Compound  Symmetry  Case  measured  Method  Remark  Average volume per atom [Å³ per atom]
BiAg₂SrBaSb  Imm2, no. 44  -  -  r2SCAN  -  31
In₅P₃As₂  C2, no. 5  -  -  PBEsol  -  26
Hg₁₀Au₃AgMg₂  Cm, no. 8  -  -  HSE06  -  23
Au₄BSi  C2/m, no. 12  -  -  PBEsol  -  16
NiHfGe₂  Pmn2₁, no. 31  -1.5% equibiaxial strain in (100)  -  r2SCAN  -  16
GaCu₃Ca₂  R3̄m, no. 166  -  -  LDA  -  17
Ag₆SrAs₂  P4/mmm, no. 123  external pressure of 12 GPa  -  r2SCAN  -  18
GdSH  P4/nmm, no. 129  external pressure of 2 GPa  -  BEEF-vdW  -  16
C₁₆H₄F₆P₂S₂  P1̄, no. 2  -  -  rVV10  doubtful: the cell isn't fully relaxed  12
NbS  P6̄m2, no. 187  -2% equibiaxial strain in (101̄0)  unstrained NbS (P-6m2): volume = 15.55 Å³/atom (diffraction)  BEEF-vdW  -  15
AgPdAu₂  Fm3̄m, no. 225  -  -  r2SCAN-L  -  17
PtKO₆I  P312, no. 149  -  -  r2SCAN  -  16
Zn2Sb2O7  C2/m  -1.2% uniaxial strain along [001]  -  HSE06  -  15
UNa₂F₈  I4/mmm, no. 139  +2.4% equibiaxial strain in (001)  -  r2SCAN  -  15
PoSe₂  C2/m, no. 12  -  -  r2SCAN+D3(BJ)  -  29
WSTe  P6₃mc, no. 186  -  -  optB88-vdW  -  22